Simulation summary

HSE06 predicts that an ultrathin sheet of B1 N1 (space group P-6m2) (2 layers) (remark: doubtful: differences from other cells or methods may come from unequal k-meshes, smearings or other settings) has a calculated energy band gap of 5.8 eV. Experiment gives B1 N1 (P-6m2) an optical gap of 6.15 eV (nanostructure, 1 layer, 4 K, deep-UV reflectance contrast).

RPBE predicts that CsCl-type RuSi has a calculated energy band gap of 0.0 eV. In the lab, RuSi (P213) shows a band gap of 0.26 eV (electrical transport).

HSE06@PBE gives Na3 Nb1 O9 Ta2 (space group P-3m1) a calculated energy band gap of 3.8 eV.

HSE06@PBE gives the (110) surface plane of ordered chalcopyrite ZnSnP<sub>2</sub> (4.0 Å film) a calculated energy band gap of 1.8 eV. In experiments on bulk ZnSnP2 (chalcopyrite, I-42d), the band gap is 1.6 eV (direct, approximate value).

PBE predicts that As1 Bi1 Cd5 P2 Zn1 (space group Amm2) has a calculated energy band gap of 0.0 eV.

r²SCAN gives the (001) surface plane of rocksalt VC (space group Fm-3m) (4.1 Å film) a calculated energy band gap of 0.0 eV. Measurements on bulk VC (NaCl type, Fm-3m) find a band gap of 0 eV (a metal, no gap).

HSE06@PBE predicts that the (11-20) surface plane of Ba1 F4 Sr1 (space group R-3m) (8.6 Å film) has a calculated energy band gap of 7.5 eV.

LDA gives zincblende SiC a calculated energy band gap of 1.3 eV. Measurements on SiC (F-43m) find a band gap of 2.39 eV (3C).